Calculated properties

Within r2SCAN, tetragonal ZnHf$_8$ [#139] (at a pressure of 3 GPa) is found to have a lattice constant a of 9.343 Å, a lattice constant c of 4.272 Å, a density of 13.30 g/cm³, a mean distance to the nearest neighbour of 3.061 Å, a shortest distance from Zn to its first shell of neighbours of 3.057 Å and a longest distance from Zn to its first shell of neighbours of 3.110 Å.

orthorhombic PbCaBa [#62] (at a pressure of 4 GPa) was studied in ωB97X, where its theoretical band gap equals 3.83 eV.

Within PBEsol, monoclinic SnIn$_3$Ag$_2$ [#12] is found to have a theoretical band gap of 0.00 eV.

Within PBEsol, tetragonal CuRh$_8$ [#139] (at a pressure of 4 GPa) is found to have a density of states within about 0.2 eV of the Fermi level of 1.632 states/eV per atom.

Within HSE06, BeMnS2 [I-42d] (at 4.5 GPa) (remark: doubtful) is found to have a hole mass (harmonic mean over directions) of 0.773 m_e.

rhombohedral Ag$_2$ScNaCl$_6$ [#146] was studied in SevenNet-l3i5 (machine-learned potential), where its volume equals 25.0 Å³ per atom.

cubic PbMgBa$_6$O$_2$ [#225] (+2% (001) biaxial strain) was studied in PBEsol, where its volume equals 33.0 Å³ per atom.

tetragonal Zn$_4$CuBa$_5$ [#123] was studied in WC, where its density of states within about 0.2 eV of the Fermi level equals 0.756 states/eV per atom.

Within vdW-DF3-opt2, orthorhombic La$_2$SbTe [#67] is found to have a theoretical band gap of 0.00 eV.

Within HSE06, hexagonal Co$_2$Nb [#194] (+1.6% biaxial strain in (0001), no Poisson relaxation) (remark: doubtful: the cells may be in different spin or electronic states, so their differences needn't come from the stated change) is found to have a net moment of 1.52 μB per atom.

Within PET-OMat-S+D3(BJ) (machine-learned potential), Sc5GaN6 [P4/mmm] is found to have an energy of formation of -1.79 eV per atom.

2H-TaSe2 [P63/mmc] was studied in HISS+SOC, where its density of states within about 0.2 eV of the Fermi level equals 0.451 states/eV per atom.

Within evGW0@r2SCAN, Te2SeSO8 [Cm, no. 8] (-0.5% uniaxial strain along [010]) is found to have a theoretical band gap of 4.85 eV.

Within PET-OMAD-S (machine-learned potential), monoclinic InB$_5$N$_3$P$_3$ [#8] is found to have a lowest optical phonon at the zone centre (negative if imaginary) of 37.28 cm⁻¹.

Within LDA, tetragonal AlLuZnTe$_4$ [#82] is found to have a hole mass (harmonic mean over directions) of 1.609 m_e.

rhombohedral TiSHI [#160] was studied in TASK, where its onset of strong absorption (10 per μm) equals 1.798 eV, its reflectance at 589 nm equals 32.36 %, its refractive index at 589 nm equals 3.512, its extinction coefficient at 589 nm equals 0.640, its refractive index at 193 nm equals 1.386 and its extinction coefficient at 193 nm equals 1.322.

Within r2SCAN, tetragonal Hf$_2$Ge [#140] ([001] axis strained uniaxially by +1.5%) is found to have a lattice constant a of 6.576 Å, a lattice constant c of 5.373 Å, a density of 12.28 g/cm³, a mean distance to the nearest neighbour of 2.779 Å, a shortest distance from Ge to its first shell of neighbours of 2.687 Å and a longest distance from Ge to its first shell of neighbours of 2.825 Å. Experiment gives unstrained Hf2Ge (I4/mcm) a = 6.595 Å (polycrystal, powder X-ray diffraction).

Within rev-vdW-DF2, cubic Au$_6$BBi$_2$ [#225] (with the lattice vectors of Pd$_6$BBi$_2$) is found to have a density of states within about 0.2 eV of the Fermi level of 0.344 states/eV per atom.

Within PET-OMAD-S (machine-learned potential), hexagonal AlTaHf [#194] is found to have a shear modulus (Hill average) of 60.56 GPa, a Young's modulus (Hill average) of 158.1 GPa, an elastic constant C11 of 226.5 GPa, an elastic constant C12 of 130.1 GPa, an elastic constant C13 of 44.25 GPa and an elastic constant C33 of 327.6 GPa.

cubic PtFeBa$_2$O$_6$ [#225] (+1.6% biaxial strain in (110), no Poisson relaxation) was studied in PBEsol, where its density of states within about 0.2 eV of the Fermi level equals 0.500 states/eV per atom, its spin polarisation near the Fermi level equals -14.45 %, its largest spin moment on one atom equals 3.521 μB, its energy relative to the unstrained cell equals 6.258 meV/atom and its mean in-plane stress, positive in tension equals 5.042 GPa.

Within DD-r2SCANH, Pb2MgSe3 [Immm] (+1% biaxial strain in the (001) plane) is found to have a theoretical smallest direct gap of 1.747 eV.

tetragonal Ga$_2$Co$_2$Ir$_2$TiHf [#115] was studied in PBEsol+DMFT, where its largest lasting moment of a d shell in the paramagnet equals 0.706 μB, its largest instantaneous moment of a d shell equals 1.534 μB and its mass enhancement of the quasiparticles equals 2.186.

CdHfSiO5 [C2/c] was studied in MS2, where its mean electron mass equals 0.43 electron masses.

Within r2SCAN, Ta2Al3 [Cmcm] (at 20 GPa) is found to have a longest distance from Ta to its first shell of neighbours of 2.978 Å and a change in volume of -9.827 %.

Within MS-PBEl, orthorhombic MoPtO$_4$ [#18] (remark: doubtful: it includes the strain energy of another functional's geometry) is found to have an energy relative to the P2/c order of 44.86 meV/atom.

Within vdW-DF2, Ti2Zr2Se7Te [Pm] is found to have a theoretical band gap of 0.00 eV.

cubic Co$_7$Rh [#225] was studied in LDA, where its volume equals 10.4 Å³ per atom.

orthorhombic NbBiO$_4$ [#36] (uniaxial [100] strain of +2%, laterally clamped) was studied in PBEsol, where its hole mass (harmonic mean over directions) equals 1.419 m_e, its energy relative to the unstrained cell equals 5.084 meV/atom and its uniaxial stress, positive in tension equals 6.301 GPa.

monoclinic CuCo$_2$ [#10] was studied in r2SCAN, where its density of states within about 0.2 eV of the Fermi level equals 0.666 states/eV per atom, its spin polarisation near the Fermi level equals -61.59 % and its largest spin moment on one atom equals 1.895 μB.

Within r2SCAN, tetragonal Al$_3$Zn$_5$La$_2$ [#115] (at a pressure of 4.5 GPa) is found to have a volume of 18.9 Å³ per atom.

Within PET-OMat-S (machine-learned potential), rhombohedral Pd$_4$Pt$_3$ [#146] (with the lattice vectors of Pt$_3$Ni$_4$) is found to have a bulk modulus of 447 GPa.

Within PBEsol, tetragonal GaFeMn$_2$ [#123] is found to have a volume of 11.6 Å³ per atom.